Computed values

We ran AM05+U on tetragonal Cu6TaVTe8 [P-4m2] and found that its hole mass (harmonic mean over directions) is 0.442 m_e. When hexagonal Ni3Sn (P = 8 GPa) is calculated with PBEsol, the volume is 12.0 Å³/atom. Measurements on Ni3Sn (P63/mmc) at ambient pressure find a volume of 12.89 Å³/atom (diffraction). When tetragonal ZrCdMg2 [P4/mmm] is calculated with BEEF-vdW (remark: without LO-TO splitting), the highest zone-center phonon frequency is 265 cm-1. When monoclinic Pd5PtSn8 [P2/m] is calculated with PBEsol, the volume is 20.8 Å³/atom. We ran r²SCAN on tetragonal Ta5Mn4Ni [P4/mmm] (P = 8 GPa) and found that its calculated band gap is 0.00 eV. When CaSiSeO6 [P312] is calculated with DD-PBE0, the calculated smallest direct gap is 6.463 eV. When cubic Mo4Au3O12 [Im-3] (+2% isotropic strain within the (001) plane) is calculated with PBEsol+DMFT, the largest lasting moment of a d shell in the paramagnet is 0.173 μB, the largest instantaneous moment of a d shell is 1.647 μB and the mass enhancement of the quasiparticles is 1.183. We ran PET-OMat-S (machine-learned potential) on cubic SrVF6 [Fm-3m] (using the SrMoF6 cell parameters) and found that its shear modulus (Hill average) is 14.17 GPa, its Young's modulus (Hill average) is 36.92 GPa, its elastic constant C11 is 68.80 GPa, its elastic constant C12 is 12.49 GPa, its elastic constant C44 is 8.60 GPa and its Poisson's ratio (Hill average) is 0.303. When tetragonal MnPt2Co [I4/mmm] is calculated with PBEsol+DMFT (remark: not the ground state), the largest lasting moment of a d shell in the paramagnet is 3.611 μB and the largest instantaneous moment of a d shell is 3.774 μB. When bixbyite-type diiron trioxide is calculated with MACE-MPA-0 (machine-learned potential), the volume is 11.2 Å³/atom. When Fe2O3 (R-3c) is measured, the volume is 10.06 Å³/atom (diffraction). We ran HSE06 on Cs2CdSe2 [Ibam] (on the lattice of Cs2CdS2) and found that its calculated band gap is 3.16 eV. When Nb2SeS [Pmm2] (Pmm2 order with 25% unlike pairs) is calculated with PBEsol, the volume is 16.2 Å³/atom. When triclinic C20H10N2 [P-1] (P = 2 GPa) is calculated with LDA, the volume is 8.4 Å³/atom. Experiment gives C20H10N2 (P-1) at ambient pressure a volume of 10.24 Å³/atom (100 K, diffraction). We ran PBEsol on W2IrPtNi2 [P4mm] and found that its elastic constant C44 is 159.2 GPa, its Poisson's ratio (Hill average) is 0.317, its longitudinal speed of sound in a polycrystal is 5.030 km/s, its transverse speed of sound in a polycrystal is 2.602 km/s and its elastic Debye temperature is 363.9 K. When tetragonal LiZn2GaO4 [I-42m] is calculated with r²SCAN, the hole mass (harmonic mean over directions) is 0.870 m_e. We ran MACE-MPA-0 (machine-learned potential) on PbAg2GeO4 [I222] and found that its formation energy is -1.04 eV/atom.